Computed values

- rhombohedral ordered Sr3.5Ca0.5IrO6 (space group No. 155), 193Ir Mössbauer effect: r2SCAN δ_IS (Ir, rel. to Ir metal) -0.89 mm/s
- YCdInCl6 (space group P-31c): r2SCAN with spin–orbit coupling magnitude of the valence-band spin splitting 0.00 meV, valence-band spin-splitting constant 0.00 eV Å, conduction band spin-splitting energy 0.00 meV, linear spin-splitting coefficient of the conduction band 0.00 eV Å
- orthorhombic MoNb4Ru3 (space group No. 47): r2SCAN reflectance at 450 nm 61 %, reflectance at 550 nm 62 %, reflectance at 633 nm 62 %, reflectance at 650 nm 61 %
- orthorhombic GaSbSc2 (space group No. 63): r2SCAN density of states at the Fermi energy 0.38 per eV per atom
- orthorhombic Ir3Li (space group No. 44): r2SCAN atomic volume 13.6 Å³ per atom; vs lab value: volume 13.57 Å³/atom (diffraction)
- tetragonal CuIr4Rh5 (space group No. 123): r2SCAN reflectance at 450 nm 76 %, reflectance at 550 nm 78 %, reflectance at 633 nm 78 %, reflectance at 650 nm 78 %
- hexagonal PrPtSb (space group No. 186): r2SCAN elastic constant C11 182 GPa, elastic constant C12 112 GPa, elastic constant C13 61.0 GPa, elastic constant C33 101 GPa, elastic constant C44 43.3 GPa
- monoclinic Ge4La3Mg7 (space group No. 12): r2SCAN interband ε_2 at 3 eV 16, interband ε_2 at 5 eV 6.8
- triclinic BrF2Hg2 (space group No. 2): r2SCAN+rVV10 computed E_g^dir (with SOC) 2.19 eV
- tetragonal AgAlZr6 (space group No. 139): r2SCAN enthalpy of formation -0.10 eV atom⁻¹
- monoclinic Bi2Cs3PuS6 (space group No. 12): r2SCAN+rVV10 shifted to the HSE06 gap n_∞ 2.37, high-frequency dielectric constant 5.62, index of refraction at 589 nm 2.49, optical birefringence (λ → ∞) 0.151, birefringence at 589 nm 0.190, lowest photon energy with direct absorption coefficient α_dir ≥ 1 μm⁻¹ 3.26 eV
- orthorhombic AlCuGaIr (space group No. 67): r2SCAN electronic density of states N(E_F) with SO coupling 0.09 per eV per atom
- orthorhombic Ge2La4N (space group No. 64): r2SCAN computed VBM–CBM gap 0.00 eV
- monoclinic C3Cr4Y2Zn3 (space group No. 15): r2SCAN 4d orbital population per Y atom (occupied states) 2.3, 3d orbital population per Cr atom (occupied states) 5.1, E_F-referenced center of mass of the occupied Cr 3d partial DOS -2.18 eV, 3d orbital population per Zn atom (occupied states) 9.9, E_F-referenced center of mass of the occupied Zn 3d partial DOS -7.10 eV, 2p orbital population per C atom (occupied states) 3.3
- Pt6AuSn (space group P4/mmm): r2SCAN perceptual lightness L* 84, CIELAB a* -2, b* coordinate in CIELAB colour space 5, CIE 1976 a,b chroma 5
- Co2MnTe3 (space group P21/m): r2SCAN+rVV10 largest sphere-integrated spin magnetic moment 3.89 Bohr magnetons
- Tl3Ni2CoF9 (space group P-3m1): r2SCAN+U shifted to the HSE06 gap lowest photon energy with direct absorption coefficient α_dir ≥ 1 μm⁻¹ 4.74 eV, computed offset of the absorption onset above the band gap 0.21 eV, lowest photon energy with direct absorption coefficient α_dir ≥ 10 μm⁻¹ 4.95 eV, α at 589 nm (direct transitions only) 0.00 per μm, limiting efficiency of a 0.5-micrometre-thick solar cell based on the direct absorption spectrum 0.0 %
- Sc2CoAu (space group P4/mmm): r2SCAN electronic density of states N(E_F) with SO coupling 0.40 per eV per atom
- tetragonal CoIn2Te4 (space group No. 121): r2SCAN+rVV10 mean Bader charge on cobalt atoms 0.55 e, mean Bader charge on indium atoms 0.80 e, mean Bader charge on tellurium atoms -0.54 e
- Cs3NaCu2Cl6 (space group P-3m1): r2SCAN+rVV10 shifted to the HSE06 gap lowest photon energy with direct absorption coefficient α_dir ≥ 1 μm⁻¹ 3.85 eV, computed offset of the absorption onset above the band gap 0.20 eV, lowest photon energy with direct absorption coefficient α_dir ≥ 10 μm⁻¹ 5.60 eV, α at 589 nm (direct transitions only) 0.00 per μm, limiting efficiency of a 0.5-micrometre-thick solar cell based on the direct absorption spectrum 0.4 %
- triclinic MnNaS3Ti (space group No. 2): r2SCAN conduction-band effective mass 1.20 m_0
- monoclinic C7H6ClN3 (space group No. 14): r2SCAN+rVV10 conduction-band effective mass 2.80 m_0
- tetragonal AlCu3Te4 (space group No. 121): r2SCAN+rVV10 enthalpy of formation -0.22 eV atom⁻¹
- orthorhombic Ba2OS (space group No. 31): r2SCAN+rVV10 shifted to the HSE06 gap a-axis refractive index at 589 nm 2.12, n_b(589 nm) 2.14, refractive index along the c axis at 589 nm 2.14
- monoclinic O4PdSb (space group No. 13): r2SCAN mean Bader basin volume V_Bader of Pd 12.2 Å³, mean Bader basin volume V_Bader of Sb 9.3 Å³, mean Bader basin volume V_Bader of O 11.9 Å³
- cubic Ba2O6UZn (space group No. 225): r2SCAN shifted to the HSE06 gap lowest photon energy with direct absorption coefficient α_dir ≥ 10 μm⁻¹ 4.95 eV, α at 589 nm (direct transitions only) 0.00 per μm, limiting efficiency of a 0.5-micrometre-thick solar cell based on the direct absorption spectrum 0.0 %
- tetragonal ordered Sr0.5Ca0.5F2 (space group No. 141): r2SCAN zz component of the Sr electric-field-gradient tensor in its principal axis system 1.32 ×10²¹ V/m², (V_xx − V_yy)/V_zz at the Sr site 0.00, size of the Sr NMR quadrupolar coupling C_Q 9.76 MHz, highest-frequency Sr NQR line 1.63 MHz, zz component of the Ca electric-field-gradient tensor in its principal axis system -0.33 ×10²¹ V/m², (V_xx − V_yy)/V_zz at the Ca site 0.00
- orthorhombic C3NbZr2 (space group No. 62): r2SCAN PDOS(E_F) of zirconium 4d orbitals per eV per atom of Zr 0.22, PDOS(E_F) of niobium 4d orbitals per eV per atom of Nb 0.47, PDOS(E_F) of carbon 2p orbitals per eV per atom of C 0.18
- hexagonal AsPb3Zr5 (space group No. 193): r2SCAN wavelength of the reflectance dip 390 nm, minimum reflectance of the dip 44 %
- orthorhombic S4SbSc6 (space group No. 63): r2SCAN ρλ along the worst axis 37.6 ×10⁻¹⁶ Ω m²
- orthorhombic Au4Ga4Y3 (space group No. 71): r2SCAN atomic volume 20.3 Å³ per atom
- orthorhombic MnSi2Zr (space group No. 71): r2SCAN bulk modulus B_0 134 GPa